First-principles data

HfP2S7 (No. 5) was studied in r²SCAN+rVV10, where its calculated density equals 2.94 g/cm3, its energy relative to competing phases equals 20 meV per atom and its energy of cohesion equals 4.23 eV per atom.
LiIn2SbO6 (No. 146) was studied in r²SCAN, where its calculated density equals 6.36 g/cm3 and its energy of cohesion equals 4.41 eV per atom.
LiCaPdGe (No. 62) was studied in r²SCAN, where its spin polarization of the current (negative for minority spin) equals 0.0 %, its smallest principal plasma frequency equals 1.41 eV, its largest plasma energy ħω_p along any direction equals 4.96 eV, its ρ × λ equals 24.2 10⁻¹⁶ Ω m², its ρλ figure of merit along the optimum axis equals 12.2 10⁻¹⁶ Ω m² and its product of bulk resistivity and mean free path along the least favourable axis equals 87.8 10⁻¹⁶ Ω m².
Within r²SCAN+rVV10, Li4MnZr2Cl12 (Cmmm) (remark: the magnetic order is undecided) is found to have a maximum local moment m_max of 4.42 μ_B, a magnetisation μ0M of 0.14 T and a min(E_non-FM) − EFM of 0.0 meV per magnetic atom.
Within r²SCAN, Cu3In (Fm-3m) is found to have a volume of 13.8 A^3/atom.
Experiment gives HBO2 (P21/c) a volume of 8.79 Å³/atom (183 K, diffraction). Within r²SCAN, HBO2 (Cc) is found to have a volume of 6.9 A^3/atom.
ScRu2Si2 (No. 129) was studied in r²SCAN, where its computed bandgap energy equals 0.00 eV.
Within r²SCAN, for one domain at 0 K, K2Pb2O3 (I213) is found to have a magnitude of d33 along [001] of 0.0 pC/N.